crystal; space group; system; lab value; functional; remark; result
AgBiO2; P21/m; -; -; DFT-PBEsol; -; energy of formation -0.8 eV per atom
Cs2Rb6TeSe3; Fmm2; -; -; DFT-PBEsol; -; bulk modulus 14 GPa
rocksalt cadmium(II) oxide; -; -; volume 12.95 Å³/atom (diffraction); DFT-PBEsol; -; volume 13 Å³ per atom
Cs2NaAlCl6 (cesium sodium aluminum chloride); Fm-3m; -; -; rev-vdW-DF2; -; calculated smallest direct gap 3.878 eV
ZrPt2S2Se4; C2/m; on the lattice of ZrSn2S2Se4; -; BEEF-vdW; -; calculated band gap 0.6 eV
In3AlAs2Sb2; P3m1; -; -; DFT (r2SCAN); -; lowest optical phonon at the zone centre (negative if imaginary) 28.75 cm⁻¹
Ag2InGaSe2Te2; C2; +1% biaxial strain in the (001) plane; -; DFT-PBEsol; -; "energy relative to the unstrained cell 1.382 meV/atom; mean in-plane stress, positive in tension 0.776 GPa"
ordered ZnS0.5Se0.5; P3m1; -0.5% biaxial strain in the (0001) plane; -; DFT-PBEsol; -; "lowest optical phonon at the zone centre (negative if imaginary) 59.28 cm⁻¹; mean lattice thermal conductivity at 300 K 17.37 W/(m K); lattice thermal conductivity across the c axis at 300 K 17.72 W/(m K); lattice thermal conductivity along the c axis at 300 K 16.66 W/(m K); mean lattice thermal conductivity at 300 K with a single isotope of each element 18.21 W/(m K)"
Ra2AuInO4; P4/mmm; -0.75% biaxial strain in the (110) plane; -; PET-MAD-S 1.6 (machine-learned potential); -; lowest optical phonon at the zone centre (negative if imaginary) 46.36 cm⁻¹
CsRb3H4Se4; P1; -; -; MACE-MPA-0 (machine-learned potential); doubtful: it relaxed to a cell whose proportions differ from the given one's by over 8%; bulk modulus 13 GPa
Ti3GeN4O2; P1; -; -; DFT (r2SCAN); -; mean distance from Ti to its 4 nearest neighbours 1.886 Å
SnF3 (tin fluoride); Fm-3m; -; -; DFT-PBEsol; -; volume 21 Å³ per atom
Ca2InSbO6; C2/m; -1.6% biaxial strain in the (100) plane; -; MACE-MPA-0 (machine-learned potential); -; "energy relative to the unstrained cell 5.807 meV/atom; mean in-plane stress, positive in tension -4.493 GPa"
YV2Al4 intermetallic; I4/mmm; -; -; TPSS; -; volume 17 Å³ per atom
SrCa4CdTe6 (strontium calcium cadmium telluride); C2/m; -; -; PET-OMAD-S (machine-learned potential); -; bulk modulus 43 GPa
MoPt2Al intermetallic; P4/mmm; -; -; hybrid DFT (HSE06); -; lowest optical phonon at the zone centre (negative if imaginary) 80.11 cm⁻¹